When La4Mg3Ga [R-3m] (at 2 GPa) is calculated with DFT-r2SCAN, the theoretical energy gap is 0.00 eV. We ran DFT (LDA) on Rb2CaMgF6 [Fm-3m] (at 4.5 GPa) and found that its V/N is 13.6 A^3/atom. We ran DFT-r2SCAN on rhombohedral YScIn2N4 [R-3m] (at 5 GPa) and found that its theoretical energy gap is 2.40 eV. We ran Stillinger-Weber (force field) on HgZn3STe3 [P3m1] and found that its V/N is 27.1 A^3/atom. We ran DFT (LDA) on tetragonal TiSi [P4/mmm] (on the lattice of TiAl) and found that its DOS within ~0.2 eV of E_F is 0.540 states/eV per atom. We ran LAK on tetragonal TiRh2Pd [P4/mmm] and found that its DOS within ~0.2 eV of E_F is 0.864 states/eV per atom and its mean magnitude of the group velocity on the Fermi surface is 3.821 10⁵ m/s. We ran MACE-MPA-0 (machine-learned potential) on cubic NbPtCu4 [F-43m] (remark: without LO-TO splitting) and found that its highest phonon wavenumber at q = 0 (without LO–TO splitting) is 321 cm⁻¹. When defect chalcopyrite CdGa2S4 [I-4] is calculated with DFT-PBEsol, the V/N is 22.2 A^3/atom. When CdGa2S4 (I-4) is measured, the volume is 22.37 Å³/atom (diffraction). When rhombohedral MgHfO3 [R-3] is calculated with AM05, the bulk elastic modulus is 156 GPa. We ran r²SCAN+D3(BJ)-ATM on monoclinic Au2AsPO8 [C2] (remark: doubtful) and found that its directional harmonic mean hole mass ⟨1/m_h*⟩⁻¹ is 2.537 mₑ. When rhombohedral Hf3CN [R3m] is calculated with r²SCAN+D3(BJ)-ATM, the theoretical energy gap is 0.00 eV. We ran DFT-PBEsol on tetragonal MgBeSi2As4 [I-4] (remark: doubtful) and found that its static ε_r is 12.7.